First-principles data

At the HSEsol level, Co3Al2Si3O12 garnet shows a spin contribution to the Co magnetic moment of 2.68 μ_B. According to revTPSS, YCo3B2 (P6/mmm) has a spin contribution to the Co magnetic moment of 0.00 μ_B. According to GGA-PBE, CoGa2O4 (Imma) has a spin contribution to the Co magnetic moment of 2.43 μ_B. According to r2SCAN+rVV10, the sodium cobalt oxide Na7Co2O6 (C2/c) has a spin contribution to the Co magnetic moment of 2.48 μ_B and a spin contribution to the O magnetic moment of 0.26 μ_B. Experimentally, Co2MnSn (Fm-3m) has an ordered moment of 0.75 μB (L2_1, for Co) and an ordered moment of 4 μB (L2_1, for Mn). According to r2SCANh, Co2MnSn (Fm-3m) has a spin contribution to the Co magnetic moment of 1.64 μ_B and a spin contribution to the Mn magnetic moment of 3.91 μ_B. At the PBE+U level, spinel tricobalt tetrasulfide shows a spin contribution to the Co magnetic moment of 2.28 μ_B. At the r²SCAN level, the lutetium cobalt boride LuCo3B2 (P6/mmm) shows a spin contribution to the Co magnetic moment of 0.58 μ_B. In experiments on Ba2CoWO6 (Fm-3m), the ordered moment is 2 μB (cubic double perovskite, rock-salt ordered, powder, for Co, 2 K, neutron diffraction). At the PBE+U level, Ba2CoWO6 (Fm-3m) shows a spin contribution to the Co magnetic moment of 2.61 μ_B. According to vdW-DF2, FeSi-type cobalt monosilicide has a spin contribution to the Co magnetic moment of 0.00 μ_B. In experiments on CoTiO3 (R-3), the ordered moment is 3.08 μB (for Co, at 1.5 K, by neutron diffraction, on a powder). According to r2SCAN+U, CoTiO3 (cobalt titanate) (R-3) has a spin contribution to the Co magnetic moment of 2.59 μ_B. At the HSE level, CoP (Pnma) shows a spin contribution to the Co magnetic moment of 0.41 μ_B. Experimentally, Co3Sn2S2 (R-3m) has an ordered moment of 0.3 μB (rhombohedral shandite, for Co, earlier transport measurements as cited). At the HSE level, the cobalt tin sulfide Co3Sn2S2 (R-3m) shows a spin contribution to the Co magnetic moment of 1.29 μ_B. According to r2SCAN+D4, CoCO3 (cobalt carbonate) (R-3c) has a spin contribution to the Co magnetic moment of 2.58 μ_B. In experiments on Co (P63/mmc), the ordered moment is 1.71 μB (powder, for Co). At the GGA-PBEsol level, hcp Co (P63/mmc) shows a spin contribution to the Co magnetic moment of 1.64 μ_B. According to r2SCAN+D3, the lanthanum cobalt germanide LaCoGe3 (I4mm) has a spin contribution to the Co magnetic moment of 0.00 μ_B. Measurements on Co2TiSn (Fm-3m) find an ordered moment of 1.03 μB (for Co, Moment per Co). At the RPBE level, Heusler Co2TiSn (Fm-3m) shows a spin contribution to the Co magnetic moment of 1.10 μ_B and a spin contribution to the Ti magnetic moment of 0.09 μ_B.